GeSi2N4 (Cc), -0.75% biaxial strain in the (001) plane
functional: PET-OMat-S (machine-learned potential)
cell volume per atom: 10.3 Å³ per atom

tantalum vanadium nitride (Ta5VN6) (#189)
functional: r2SCAN meta-GGA
cell volume per atom: 11.1 Å³ per atom

In4P3Sb (#8)
functional: PET-OMat-S (machine-learned potential)
cell volume per atom: 28.8 Å³ per atom

FeCoB2 (Pmc21)
functional: MACE-MPA-0 (machine-learned potential)
cell volume per atom: 7.7 Å³ per atom

cadmium zinc telluride (CdZnTe2) (#160), -3.6% equibiaxial strain in (0001)
functional: PBE+D3
cell volume per atom: 30.4 Å³ per atom

lutetium tantalum oxide (LuTaO4) (#115), under an applied pressure of 20 GPa
functional: WC
cell volume per atom: 10.2 Å³ per atom
lab value: LuTaO4 (P2/c) at ambient pressure: volume 11.92 Å³/atom (diffraction)

Bi5SbSe3Te3 (P3m1)
functional: DFT-LDA
cell volume per atom: 30.2 Å³ per atom

lanthanum selenide (La2Se3) (#166)
functional: r2SCAN+rVV10
cell volume per atom: 33.0 Å³ per atom